DFT results

(101)-oriented tetragonal CdIn2Se4 surface in I-42m, 10.6 Å slab | HSE06@PBE | E_vac − E_VBM: 6.39 eV
(11-20)-oriented wurtzite BN surface, 6.4 Å slab | HSE06@PBE | E_vac − E_VBM: 7.36 eV
(11-20)-oriented rhombohedral InGaZnO4 surface in R3m, 5.0 Å slab | PBE+D3(BJ) | E_vac − E_VBM: 5.83 eV
monoclinic Li3AlGa2S6 in C2, isolated sheet, 1 monolayer | DFT (LDA) | E_vac − E_VBM: 7.02 eV
stishovite (SiO2), (101) slab, 11.3 Å slab | PBE+D4 | E_vac − E_VBM: 7.21 eV [lab value: SiO2 (amorphous): ionisation energy 9.4 eV]
karrooite (MgTi2O5), (001) slab, 5.1 Å slab | DFT-PBE | E_vac − E_VBM: 6.01 eV
rhombohedral BiSbSe2Te in R3m, isolated sheet, 2-layer | HSE06@PBE | E_vac − E_VBM: 5.51 eV
(100)-oriented beta-Ga2O3 surface in C2/m, 6.0 Å slab | DFT-PBEsol | E_vac − E_VBM: 7.10 eV
(010)-oriented monoclinic Ga4P2AsSb surface in Cm, 6.0 Å slab | DFT-PBEsol | E_vac − E_VBM: 5.08 eV
MgCdHg2Br8, isolated sheet | DFT-PBE | E_vac − E_VBM: 7.04 eV
orthorhombic GeS in Pnma, sheet, 2 layers | TPSS | E_vac − E_VBM: 4.94 eV [lab value: GeS (orthorhombic layered, Pnma): ionisation energy 5.74 eV (XPS)]
monoclinic ZrO2 in P21/c, (010) surface, 7.8 Å film | DFT-PBE | E_vac − E_VBM: 3.61 eV
tetragonal PbF4 in I4/mmm, isolated sheet, 1 monolayer | r2SCAN+D3(BJ) | E_vac − E_VBM: 11.07 eV
(11-20)-oriented trigonal InGaN2 surface in P3m1, 8.4 Å slab | DFT-PBEsol | E_vac − E_VBM: 5.46 eV
(11-20)-oriented CuPt-ordered In2PAs surface in R3m, 8.5 Å slab | DFT-PBE | E_vac − E_VBM: 5.00 eV
(010)-oriented monoclinic Ge2STe surface in Cm, 12.1 Å slab | revPBE | E_vac − E_VBM: 4.81 eV
chalcopyrite CuInSe2 in I-42d, (110) surface, 6.2 Å film | DFT (LDA) | E_vac − E_VBM: 5.25 eV [lab value: CuInSe2 (I-42d): ionisation energy 5.65 eV (single crystal, (011) face, photoelectron spectroscopy)]
CdS, (110) surface slab, ≈10 Å thick, S → Te substitution at the outermost S sites | DFT-PBE | E_vac − E_VBM: 4.88 eV
(100)-oriented orthorhombic GaAl4As5 surface in Imm2, 6.0 Å slab | DFT-PBE | E_vac − E_VBM: 5.32 eV
α-MoTe2, isolated sheet, 1 monolayer | DFT (LDA) | E_vac − E_VBM: 5.15 eV [lab value: MoTe2 (P63/mmc): ionisation energy 4.9 eV ((0001) face, photoemission)]
trigonal Pt2SSe2Te in P3m1, isolated sheet, 1 monolayer | PBE+D3(BJ) (remark: doubtful) | E_vac − E_VBM: 4.65 eV
(100)-oriented orthorhombic YbH2 surface in Pnma, 11.3 Å slab | r2SCAN+rVV10 (remark: 4f levels left out) | E_vac − E_VBM: 5.76 eV
BiSb3Se2Te4, neutral Se vacancy (next to 1 Bi and 5 Sb) in a sheet, 20-atom cell | PBE+D3 | E_vac − E_VBM: 4.43 eV
GaAlAs2 in P3m1, (11-20) surface, 8.1 Å film | DFT-PBEsol | E_vac − E_VBM: 5.33 eV